Computed values

Compound; Symmetry; System; Theory; Mean atomic volume [Å³/atom]; measured
Ni3Sn4; C2/m; -; SevenNet-0 (machine-learned potential); 18.3; volume = 17.86 Å³/atom (diffraction)
TbGdOs2Sn4; Immm; -; PBE+U; 23.7; -
NbSi4Ti2V; Pmm2; -; GGA-PBE; 14.6; -
natrite (soda ash); -; +1.5% biaxial strain parallel to (001); GGA-PBE; 12.2; unstrained Na2CO3 (C2/m): volume = 11.39 Å³/atom (110 K, diffraction)
In2SeS; P-6m2; -; SevenNet-0+D3(BJ) (machine-learned potential); 28.0; -
MgO3Zn2; P3m1; -4.5% biaxial strain parallel to (10-10); GGA-PBE; 11.8; -
CuMnO12Ti2Y4; P-1; -; GGA-PBE; 11.7; -
Ag3CuIn4; Pmm2; -; PET-OMat-S (machine-learned potential); 20.8; -
Co4GeP; P-6m2; -; GGA-PBE; 10.9; -
In3Cu5O4; C2; +1% biaxial strain in the (001) plane; GGA-PBEsol; 16.2; -
SiSe2 (silicon(IV) selenide); Ibam; -; PBE+D3; 28.7; volume = 28.28 Å³/atom (diffraction)
ordered Ba0.75Sr0.25Si2; R32; +1.6% biaxial strain parallel to (11-20); PET-OMat-S (machine-learned potential); 25.8; -